Simulation summary

Calculations on FeOHBr (C2/m, monoclinic) with the RPA on the spins' coupling (on r2SCAN+U's orbitals) yield a RPA energy difference ΔE = E(AFM) − E(FM) of -4 meV per magnetic atom.
Calculations on orthorhombic LaTiO3 (Pnma) with r²SCAN yield a largest atomic magnetic moment of 0.55 μB, a saturation magnetization of 0.00 T, an abs(P(EF)) of 0.00 % and an energy gain of the FM state over the most stable alternative spin configuration of -14 meV per magnetic atom. Measurements on LaTiO3 (Pnma) find an ordered moment of 0.45 μB (orthorhombic, for Ti, 10 K). Measurements on LaTiO3 (phase not stated) find a saturation moment per atom of 0.0014 μB (polycrystal, 4.2 K, weak ferromagnet, approximate value).
With r2SCAN+U, we obtain for PdCu7O6 (C2/m, monoclinic) a largest atomic magnetic moment of 0.65 μB, a saturation magnetization of 0.00 T and an energy gain of the FM state over the most stable alternative spin configuration of -19 meV per magnetic atom.
Calculations on MoZrO4 (P-1, triclinic) with r²SCAN yield a cell volume per atom of 11.5 A^3/atom.
With r²SCAN, we obtain for AgFe2Ge (P-3, trigonal) (remark: the magnetic order is undecided) a largest atomic magnetic moment of 2.64 μB, a saturation magnetization of 1.00 T, an abs(P(EF)) of 19 % and an energy gain of the FM state over the most stable alternative spin configuration of 0.0 meV per magnetic atom.
With r2SCAN+rVV10, we obtain for TiSeF8 (P2_1, monoclinic) a net spin moment of 0.00 μB/atom.
With GGA-PBEsol, we obtain for Ti3Mn3C (Fd-3m) an E_f of -0.40 eV/atom.
With r²SCAN, we obtain for Tc2CrW (Fm-3m, cubic) a net spin moment of 0.00 μB/atom.
With r²SCAN, we obtain for CrAgGe2 (Amm2) a cell volume per atom of 18.9 A^3/atom.
With r²SCAN, we obtain for IrMnLa2N4 (C2/c, monoclinic) a theoretical density of 8.36 g cm⁻³, an energy relative to competing phases of 35 meV atom⁻¹, a cohesive energy Ec of 5.65 eV/atom and an electronic DOS g(EF) of 0.16 per eV per atom.
Calculations on BaVAg6 (P4/nmm) with r²SCAN yield a calculated VBM–CBM gap of 0.00 eV.
With r2SCAN+rVV10, we obtain for InFeBiTe4 (P4/nmm, tetragonal) a cell volume per atom of 31.2 A^3/atom.
Calculations on HfNbCu2 (P4mm) with r²SCAN yield a net spin moment of 0.00 μB/atom.
With DD-r2SCANH with spin-orbit coupling, we obtain for Al2ZnSe4 (I4_1/a, tetragonal) a calculated VBM–CBM gap of 4.84 eV. In experiments on Al2ZnSe4 (I-4), the band gap is 3.52 eV (13 K, optical energy gap).
With r²SCAN, we obtain for InLu3O (Pm-3m, cubic) a calculated VBM–CBM gap of 0.00 eV.
With r2SCAN+rVV10, we obtain for Rb2(NH2)Cl (Pnma) a theoretical density of 2.91 g cm⁻³, an energy relative to competing phases of 23 meV atom⁻¹ and a cohesive energy Ec of 3.10 eV/atom.
Calculations on HgRaFrSb (F-43m, cubic) with r²SCAN yield a modulus of rigidity (G) of 11 GPa and a Young's modulus of 28 GPa.
With r²SCAN, we obtain for a (001)-oriented surface of Ni4CoBa2Ge4 (C2/m, monoclinic) a workfunction of 2.01 eV.
Calculations on Zr2Sc7S11 (P-1, triclinic) with r²SCAN yield a cell volume per atom of 19.1 A^3/atom.
Calculations on Ba3SrCa4Si4 (Pm) with r²SCAN yield a bulk modulus K of 34 GPa.
Calculations on WSb2Se5 (P3, trigonal) with r2SCAN+rVV10 yield a theoretical density of 6.50 g cm⁻³, an energy relative to competing phases of 50 meV atom⁻¹ and a cohesive energy Ec of 3.80 eV/atom.
Calculations on XeBr2 (P4/m, tetragonal) with r2SCAN+rVV10 yield a theoretical density of 3.82 g cm⁻³ and a cohesive energy Ec of 1.03 eV/atom.
Calculations on InZnGeN3 (P3m1, trigonal) with r²SCAN yield a net spin moment of 0.00 μB/atom.
With r²SCAN, we obtain for TiSr2GeO6 (Fm-3m, cubic) an E_f of -2.98 eV/atom.